Task: estimate the PET-OMat-S (machine-learned potential) result for BaCr2SnO6 [#123].
Answer: GH 72.54 GPa, VRH Young's modulus 187.4 GPa, elastic stiffness constant C11 219.4 GPa, elastic stiffness constant C12 114.4 GPa, elastic stiffness constant C13 99.22 GPa and elastic stiffness constant C33 289.0 GPa

Q: What does MACE-MPA-0 (machine-learned potential) give for tin nitride (Sn3N4) [#220]?
A: The GH is 39.65 GPa, the VRH Young's modulus is 106.3 GPa, the elastic stiffness constant C11 is 136.0 GPa, the elastic stiffness constant C12 is 98.89 GPa, the elastic stiffness constant C44 is 65.50 GPa and the isotropic Poisson ratio (VRH) is 0.341.
Measurements on Sn3N4 (γ, spinel, Fd-3m) find a shear modulus of 64 GPa (nanoindentation).

Q: What does PET-MAD-S 1.6 (machine-learned potential) give for ZrTaSi2 [#25] (remark: doubtful: it relaxed to a cell whose proportions differ from the given one's by over 8%)?
A: The GH is 59.22 GPa and the VRH Young's modulus is 155.1 GPa.

Task: estimate the PET-OMAD-S (machine-learned potential) result for PbMg2SSe2 [#164].
Answer: GH 34.80 GPa, VRH Young's modulus 87.72 GPa, elastic stiffness constant C11 98.86 GPa, elastic stiffness constant C12 38.97 GPa, elastic stiffness constant C13 40.66 GPa and elastic stiffness constant C33 112.2 GPa

Q: What does PBEsol give for marcasite-type ruthenium diantimonide?
A: The GH is 83.32 GPa, the VRH Young's modulus is 206.4 GPa, the isotropic Poisson ratio (VRH) is 0.239, the longitudinal wave speed cL in a polycrystal is 5.171 km s⁻¹, the polycrystalline shear wave velocity is 3.029 km s⁻¹ and the Debye temperature from elastic constants is 362.4 K.
Experiment gives RuSb2 (Pnnm) a Debye temperature of 359 K (single crystal, calorimetric, specific heat).

Task: estimate the GFN1-xTB (tight binding) result for GeSi3 [P-4m2].
Answer: GH 42.60 GPa, VRH Young's modulus 108.7 GPa, elastic stiffness constant C11 144.3 GPa, elastic stiffness constant C12 38.48 GPa, elastic stiffness constant C13 60.19 GPa and elastic stiffness constant C33 122.0 GPa

Q: What does PET-OMat-S (machine-learned potential) give for Th2Ag [#140]?
A: The GH is 17.82 GPa, the VRH Young's modulus is 49.32 GPa, the elastic stiffness constant C11 is 93.11 GPa, the elastic stiffness constant C12 is 74.25 GPa, the elastic stiffness constant C13 is 49.26 GPa and the elastic stiffness constant C33 is 106.6 GPa.

Task: estimate the MACE-MPA-0 (machine-learned potential) result for HgZn3Se2Te2 [Pm].
Answer: GH 19.36 GPa, VRH Young's modulus 50.78 GPa, isotropic Poisson ratio (VRH) 0.311, longitudinal wave speed cL in a polycrystal 3.446 km s⁻¹, polycrystalline shear wave velocity 1.803 km s⁻¹ and Debye temperature from elastic constants 197.2 K

Q: What does PET-MAD-S 1.6 (machine-learned potential) give for Mg4V2O9 [P-3c1]?
A: The GH is 77.06 GPa, the VRH Young's modulus is 199.3 GPa, the elastic stiffness constant C11 is 296.3 GPa, the elastic stiffness constant C12 is 120.1 GPa, the elastic stiffness constant C13 is 79.20 GPa and the elastic stiffness constant C33 is 297.6 GPa.

Task: estimate the LDA result for hexagonal sodium bismuthide [#194] (remark: doubtful).
Answer: GH 11.98 GPa, VRH Young's modulus 30.16 GPa, elastic stiffness constant C11 41.82 GPa, elastic stiffness constant C12 17.55 GPa, elastic stiffness constant C13 4.80 GPa and elastic stiffness constant C33 50.08 GPa

Task: estimate the PET-MAD-S 1.6 (machine-learned potential) result for ordered W0.5Mo0.5GeSi [#99].
Answer: GH 156.1 GPa, VRH Young's modulus 364.5 GPa, elastic stiffness constant C11 346.2 GPa, elastic stiffness constant C12 103.8 GPa, elastic stiffness constant C13 83.80 GPa and elastic stiffness constant C33 411.4 GPa

Task: estimate the MACE-MPA-0 (machine-learned potential) result for HgFe2S4 [#227].
Answer: GH 21.40 GPa, VRH Young's modulus 59.55 GPa, elastic stiffness constant C11 102.3 GPa, elastic stiffness constant C12 85.64 GPa, elastic stiffness constant C44 39.49 GPa and isotropic Poisson ratio (VRH) 0.391

Task: estimate the PBEsol result for zinc-blende Si0.5Ge0.5 [#216].
Answer: GH 57.44 GPa, VRH Young's modulus 139.3 GPa, elastic stiffness constant C11 138.0 GPa, elastic stiffness constant C12 52.34 GPa and elastic stiffness constant C44 69.89 GPa

Task: estimate the SevenNet-0 (machine-learned potential) result for Zr6TiTe2 [#189].
Answer: GH 25.87 GPa, VRH Young's modulus 70.56 GPa, elastic stiffness constant C11 133.3 GPa, elastic stiffness constant C12 83.62 GPa, elastic stiffness constant C13 64.18 GPa and elastic stiffness constant C33 101.5 GPa

Task: estimate the MACE-MPA-0 (machine-learned potential) result for Ga3AlP2Bi2 [Amm2] (remark: doubtful: it relaxed to a cell whose proportions differ from the given one's by over 8%).
Answer: GH 20.46 GPa, VRH Young's modulus 54.56 GPa, isotropic Poisson ratio (VRH) 0.334, longitudinal wave speed cL in a polycrystal 3.805 km s⁻¹, polycrystalline shear wave velocity 1.902 km s⁻¹ and Debye temperature from elastic constants 213.7 K

Q: What does SevenNet-l3i5 (machine-learned potential) give for SrMgO2 [#166]?
A: The GH is 44.81 GPa, the VRH Young's modulus is 115.0 GPa, the elastic stiffness constant C11 is 136.5 GPa, the elastic stiffness constant C12 is 67.73 GPa, the elastic stiffness constant C13 is 45.55 GPa and the elastic stiffness constant C33 is 212.1 GPa.